r2SCAN run on quaternary Heusler CoCrFeGe finished: electronic DOS in a window of about ±0.2 eV centered on the Fermi energy = 0.529 states/eV per atom, average Fermi velocity = 1.813 10⁵ m/s, spin polarization near the Fermi level = 95.13 %, maximum local spin moment = 2.098 μB
PBEsol run on K2CuP in Cmcm, neutral P vacancy, 32-atom cell (remark: doubtful: the moment doesn't fit the electron count, so bands are partly filled on this k-mesh) finished: theoretical maximum gap around the Fermi energy = 0.806 eV, theoretical energy of the lowest unoccupied state relative to the highest occupied state = 0.000 eV
SCAN+rVV10 run on CoSn2 in I4/mcm, As substituting for Co, 1 in 8 (remark: doubtful: it includes the strain energy of another functional's geometry) finished: ΔE_sub = 1.79 eV
HSE06 run on CaCuScSe3 in P21/m finished: mean atomic volume = 22.2 Å³/atom
r2SCAN+D3(BJ) run on Ga2S4Te in C2/m finished: CBM effective mass = 0.40 m0
HSE06+D3(BJ) run on HgO3V in P-1 finished: enthalpy of formation = -1.74 eV/atom
HSE12 run on Ni2Sn3, (0001) film, about 11 Å thick finished: electronic DOS in a window of about ±0.2 eV centered on the Fermi energy = 0.414 states/eV per atom
HSE06 run on FrLuS2, (11-20) thin film, about 8 Å thick (on the ordered crystal's own axes), with Rb for the outermost Fr finished: conduction band minimum below the vacuum level = 1.75 eV
mBEEF run on Al2As5Ga6P3 in Pm, neutral Al on the P site (site 1 of 3), 32-atom cell, from the pure elements (remark: doubtful: it includes the strain energy of another functional's geometry) finished: E_form = 2.80 eV
LDA run on Ge2N8SiZr3 in Imm2, neutral Ge vacancy defect, 28-atom cell, from the pure elements (remark: doubtful: it includes the strain energy of another functional's geometry) finished: E_form = 3.06 eV
PBEsol run on chalcopyrite ZnSnN2 in I-42d, (110) surface, 8.4 Å film finished: E_vac − E_VBM = 5.47 eV
r2SCAN run on B3Hf3N2Zr3 in Cm finished: mean atomic volume = 14.4 Å³/atom
r2SCAN run on Al7Au in Fm-3m, neutral C in an interstitial position, 64-atom cell finished: electronic DOS in a window of about ±0.4 eV centered on the Fermi energy = 0.334 states/eV per atom
rev-vdW-DF2 run on In3Pt2 in P-3m1, Mg replacing In (6-fold site), 1 in 18 (remark: doubtful: it includes the strain energy of another functional's geometry) finished: ΔE_sub = -0.82 eV
PET-OMAD-S+D3(BJ) (machine-learned potential) run on Mg3N2 in Ia-3, Pd substituting for Mg, 1 in 24 finished: ΔE_sub = 3.73 eV
r2SCAN run on Li2SSeSiTe2Zn in P1 finished: bulk modulus K = 38 GPa
HSE06 run on (100) Al3As2P surface in I-4m2, 4.0 Å film finished: theoretical bandgap = 2.67 eV
MACE-MPA-0 (machine-learned potential) run on Bi2O6PbSn in R3 finished: maximum zone-centre vibrational frequency of the computational cell = 502.9 1/cm
HSE06 run on (110) FNiO2 surface in C2221, 4.0 Å film finished: maximum local spin moment = 1.596 μB
HSE06 run on (111) BIr6Sc2 surface in Fm-3m, 4.6 Å film finished: theoretical bandgap = 0.00 eV
PBEsol run on CsSnF2Br in Cm finished: shortest nearest-neighbor distance = 2.061 angstrom
r2SCAN run on AlIn2N7Sc4 in Imm2, neutral In on the Sc site (site 4 of 4), 28-atom cell finished: average outward breathing displacement of the defect's nearest neighbours = 0.044 angstrom, maximum host-atom displacement Δr_max = 0.063 angstrom
DD-RSH-CAM run on Ba3Cr2S6 in R-3c, neutral Cr vacancy defect (site 2 of 2), 44-atom cell (remark: not the ground state) finished: theoretical maximum gap around the Fermi energy = 1.771 eV, total spin magnetic moment of the cell = 18 μB, maximum local spin moment = 3.217 μB
r2SCAN+D3(BJ) run on Al3InO6 in C2/m finished: CBM effective mass = 0.39 m0
optB88-vdW run on GePdY2 in P21/m finished: electronic DOS in a window of about ±0.2 eV centered on the Fermi energy = 0.402 states/eV per atom
GAM run on CaMn2O8 in P-3m1 finished: theoretical bandgap = 1.55 eV
r2SCAN+SOC run on (100) AlPt5 surface in C2/m, 11.5 Å film (remark: doubtful: it includes the strain energy of another functional's geometry) finished: surface energy = 1.72 J/m2
r2SCAN run on Mo8Ru in I4/mmm, neutral Ru on the Mo site (next to 8 Mo), 27-atom cell, Ru-rich finished: E_form = 0.73 eV
TM run on (100) CrRu2 surface in Pnma, 7.7 Å film finished: electron work function = 4.46 eV
HSE06 run on ZrTiO4 (zirconium titanate) in I41md, (110) slab, 4.7 Å film finished: theoretical bandgap = 5.46 eV; vs expt.: bulk ZrTiO4 (alloy, Pbcn): band gap = 3.65 eV (diffuse reflectance at room temperature)
HSE06 run on Ti4Ta4W3 in C2/m finished: theoretical bandgap = 0.00 eV
HSE06 run on C4VWZr2, (11-20) thin film, about 8 Å thick, with Hf for the outermost Zr finished: electronic DOS in a window of about ±0.2 eV centered on the Fermi energy = 0.250 states/eV per atom